Calculated properties

Task: estimate the DFT (PBEsol) result for SrMg2F6 [C2/m].
Answer: mean electron effective mass 0.55 electron masses

Task: estimate the WC result for V4GaGe [P4/mmm, #123].
Answer: density of states within about 0.2 eV of the Fermi level 0.788 states/eV per atom

Q: What does TASK give for KMgBiI6 [P312, #149] (biaxially strained by +1.5% in the (0001) plane)?
A: The mean electron effective mass is 1.41 electron masses.

Task: estimate the DFT (PBEsol) result for ZrHf2Al4 [I4/mmm, #139].
Answer: reflectance at 589 nm 48.45 %, refractive index at 589 nm 3.343, extinction coefficient at 589 nm 2.660, refractive index at 193 nm 1.416 and extinction coefficient at 193 nm 2.599

Q: What does DFT (PBEsol) give for WMo2IrO8 [P2/m, #10]?
A: The density of states within about 0.4 eV of the Fermi level is 0.442 states/eV per atom.

Q: What does DFT (PBEsol) give for RbKH2S2O6 [P1, #1] (under uniaxial strain of -3% in the [001] direction)?
A: The energy relative to the unstrained cell is 1.378 meV/atom and the uniaxial stress, positive in tension is -0.863 GPa.

Q: What does DFT (PBEsol) give for silicon diselenide [P21/c, #14] (under uniaxial strain of -3% in the [010] direction)?
A: The volume is 25.3 Å³ per atom.
Measurements on unstrained SiSe2 (Ibam) find a volume of 28.25 Å³/atom (diffraction).

Task: estimate the r2SCAN meta-GGA result for K2BiRuO6 [Fm-3m, #225].
Answer: density of states within about 0.2 eV of the Fermi level 0.515 states/eV per atom, spin polarisation near the Fermi level 86.61 %, shear modulus (Hill average) 52.96 GPa, Young's modulus (Hill average) 120.7 GPa, elastic constant C11 189.6 GPa and elastic constant C12 -11.12 GPa

Task: estimate the MACE-MPA-0 (machine-learned potential) result for CrAg3S4 [P-43m, #215].
Answer: longitudinal speed of sound in a polycrystal 2.614 km/s, transverse speed of sound in a polycrystal 1.223 km/s and elastic Debye temperature 132.0 K

Q: What does r2SCAN meta-GGA give for Mg4HfZrFe2Rh8 [I4/mmm, #139]?
A: The net magnetic moment is 0.54 μB per atom.

Q: What does MEAM (force field) give for CrMn3 [Pm-3m]?
A: The lowest optical phonon at the zone centre (negative if imaginary) is 82.93 cm⁻¹.

Task: estimate the DFT (PBEsol) result for Sc2PbSb [Cmcm, #63].
Answer: volume 24.5 Å³ per atom

Q: What does DFT (PBEsol) give for fcc aluminum (pressure: 5 GPa)?
A: The theoretical band gap is 0.00 eV.
Experimentally, Al (Fm-3m) at ambient pressure has a band gap of 0 eV (a metal, no gap).

Task: estimate the DFT-LDA result for Pt7Co4 [P-1, #2].
Answer: net magnetic moment 0.90 μB per atom

Task: estimate the optB88-vdW result for LiF5 [I41/amd, #141].
Answer: mean electron effective mass 0.48 electron masses

Q: What does rVV10 give for C8H8I4 [P21/c, #14] (under uniaxial strain of +2% in the [010] direction)?
A: The volume is 15.2 Å³ per atom.

Q: What does rev-vdW-DF2 give for W2MoSe4Te2 [P3m1, #156] (biaxially strained by +1.5% in the (0001) plane)?
A: The energy relative to the unstrained cell is 5.805 meV/atom and the mean in-plane stress, positive in tension is 2.735 GPa.

Task: estimate the HSE06 hybrid DFT result for Ba2PtNiSb2 [P-6m2, #187].
Answer: density of states within about 0.2 eV of the Fermi level 0.572 states/eV per atom, spin polarisation near the Fermi level -30.05 % and largest spin moment on one atom 0.176 μB

Q: What does DFT (PBE) give for VMn11B2C2 [Amm2, #38]?
A: The lattice constant a is 13.12 Å, the lattice constant b is 2.770 Å and the lattice constant c is 8.323 Å.

Q: What does HSE06+D3(BJ) give for sulfur trioxide [P21/c, #14] ([001]–[010] shear strain: +6.75%)?
A: The theoretical band gap is 7.50 eV.

Task: estimate the LAK result for TaNbCo2Si4 [P-4m2, #115].
Answer: density of states within about 0.2 eV of the Fermi level 0.711 states/eV per atom

Q: What does DFT (PBEsol) give for BaPd3Ni2 [P6/mmm, #191]?
A: The lowest optical phonon at the zone centre (negative if imaginary) is 72.66 cm⁻¹.

Task: estimate the DFT (PBEsol) result for InAl3PSb3 [Pmm2, #25].
Answer: mean electron effective mass 0.10 electron masses

Task: estimate the HSE06 hybrid DFT result for scandium aluminate [R-3, #148].
Answer: theoretical smallest direct gap 6.500 eV